{"compound": "MgZn3S4", "space_group": "Pmm2", "experiment": "Zn0.75Mg0.25S (alloy, P63mc): band gap 3.95 eV (film, 300 K, optical transmission)", "method": "DD-PBE0", "calculated band-gap energy [eV]": 3.89}
{"compound": "Ti2TaNi", "space_group": "P4/mmm", "method": "PBEsol", "remark": "doubtful: it relaxed to a cell whose proportions differ from the given one's by over 8%", "calculated band-gap energy [eV]": 0.00}